Simulation summary

G0W0 and the Wannier-Mott model, for the lowest exciton, which may be dark or indirect gives Cu3Ba2NaS5 [C2/m] (on the r2SCAN structure) (remark: estimated for the indirect exciton, with the direct one at 2.30 eV, and with the binding by the Wannier–Mott model) a calculated optical band gap of 1.82 eV.
G0W0 and the Wannier-Mott model, for the lowest exciton, which may be dark or indirect gives beta-AgI [P63mc] (on the r2SCAN+rVV10 structure) (remark: with the binding by the Wannier–Mott model) a calculated optical band gap of 3.05 eV. Experiment gives it a band gap of 2.8 eV.
G0W0 and the Wannier-Mott model, for the lowest exciton, which may be dark or indirect predicts that monoclinic GaTe [C2/m] (on the r2SCAN+rVV10 structure) (remark: with the binding by the Wannier–Mott model) has a calculated optical band gap of 1.89 eV. When it is measured, the band gap is 1.8 eV (layered, 0 K).
G0W0 and the Wannier-Mott model, for the lowest exciton, which may be dark or indirect predicts that FeGa3 [P42/mnm] (on the r2SCAN structure) (remark: estimated for the indirect exciton, with the direct one at 0.81 eV, and with the binding by the Wannier–Mott model) has a calculated optical band gap of 0.62 eV.
G0W0 and the Wannier-Mott model, for the lowest exciton, which may be dark or indirect predicts that InSb2S4Cl [C2/m] (on the r2SCAN+rVV10 structure) (remark: with the binding by the Wannier–Mott model) has a calculated optical band gap of 2.29 eV. Measurements on it find a band gap of 1.8 eV (UV-vis diffuse reflectance).
G0W0 and the Wannier-Mott model, for the lowest exciton, which may be dark or indirect gives SnAg2BaS4 [I222] (on the r2SCAN structure) (remark: estimated for the indirect exciton, with the direct one at 2.33 eV, and with the binding by the Wannier–Mott model) a calculated optical band gap of 1.64 eV. When it is measured, the band gap is 1.88 eV (orthorhombic, single crystal).
G0W0 and the Wannier-Mott model, for the lowest exciton, which may be dark or indirect predicts that chalcopyrite AgInSe2 [I-42d] (on the r2SCAN+rVV10 structure) (remark: with the binding by the Wannier–Mott model) has a calculated optical band gap of 1.08 eV. In experiments on AgInSe2 (I-42d), the band gap is 1.2 eV (powder, optical band gap).
G0W0 and the Wannier-Mott model, for the lowest exciton, which may be dark or indirect gives half-Heusler NiDySb (on the r2SCAN structure) (remark: estimated for the indirect exciton, with the direct one at 1.45 eV, and with the binding by the Wannier–Mott model; 4f levels left out) a calculated optical band gap of 0.56 eV. In experiments on NiDySb (F-43m), the band gap is 0.13 eV (quoted experiment).